DFT (PBEsol) gives a neutral missing Se atom in a sheet of GeSb2SeTe3 (28-atom host supercell) (remark: doubtful) an electron affinity χ of 4.10 eV.

PET-OMat-S (machine-learned potential) predicts that B-site Zn in rhombohedral PbB2GeO6 (R-3, No. 148) (sublattice concentration 1/8) has a ΔE_sub of 4.79 eV.

DFT (PBE) predicts that a neutral Si vacancy in SiGe2N4 (P21/m) (28-atom cell) has a largest on-site spin moment of 0.905 μB.

WC predicts that the (100) surface of GeSiO4 (Cmmm) (12.3 Å film) (remark: doubtful: it includes the strain energy of another functional's geometry) has a surface energy γ of 1.31 J/m².

DFT (PBE) predicts that a neutral missing O atom (site 2 of 2) in rhombohedral SnZnO3 (R32, No. 155) (40-atom host supercell) has a computed maximum bandgap in the neighbourhood of the Fermi energy of 1.477 eV and a computed gap between the highest occupied and lowest unoccupied levels of 1.477 eV. When SnZnO3 (phase not stated) is measured, the band gap is 3.5 eV (1e+20 carriers per cm³).

DFT (PBEsol) predicts that Ag-site Pb in hexagonal AgSrAs (P63/mmc, No. 194) (sublattice concentration 1/8) (remark: doubtful) has a net spin magnetization integrated over the cell of 0.177 μB and a largest on-site spin moment of 0.024 μB.

DFT (PBE) predicts that the (010) facet of orthorhombic ordered W0.5Mo0.5 (Cmmm, No. 65) (9.0 Å thick layer) has an E_vac − E_F of 4.72 eV.

DFT (r2SCAN) gives rhombohedral AlGaO3 (R-3, No. 148) a formation energy per atom of -2.69 eV/atom.

DFT (LDA) predicts that neutral interstitial Pt in orthorhombic ordered Pt5TlAs0.5P0.5 (Pmmm, No. 47) (relative to the pure elements, supercell of 28 atoms) (remark: doubtful: it includes the strain energy of another functional's geometry) has a formation energy E_f of 2.04 eV.

DFT (LDA) predicts that MgGeSi2N4 (I-4) has a formation energy per atom of -0.94 eV/atom.

WC gives tetragonal ordered Al0.5In0.5P (P-4m2, No. 115) a volume per atom of 22.8 Å^3/atom.

r²SCAN+SOC gives the (100) facet of tetragonal CuZrTa (I4mm, No. 107) (7.2 Å thick layer) a density of states within about 0.2 eV of the Fermi energy of 0.975 states/eV per atom.

DFT (r2SCAN) predicts that a film with its surfaces parallel to the (100) planes of CrP (thickness of about 8 Å, with substitution of the outermost P by Sb) (remark: doubtful) has an E_vac − E_F of 4.42 eV.

revPBE gives tetragonal ordered Mg0.5Zn0.5O (P-4m2, No. 115) a computed maximum bandgap in the neighbourhood of the Fermi energy of 2.095 eV and a computed gap between the highest occupied and lowest unoccupied levels of 2.095 eV. Experimentally, Mg0.5Zn0.5O (alloy, P63mc) has a band gap of 4.5 eV (film).

optB88-vdW predicts that the (001) facet of C49 TiSi2 (Cmcm, No. 63) (3.5 Å thick layer) has a density of states within about 0.2 eV of the Fermi energy of 0.714 states/eV per atom.

DFT (r2SCAN) predicts that monoclinic ordered BiSeI0.25Br0.75 (Pm, No. 6) has a conduction-band effective mass of 0.35 m0.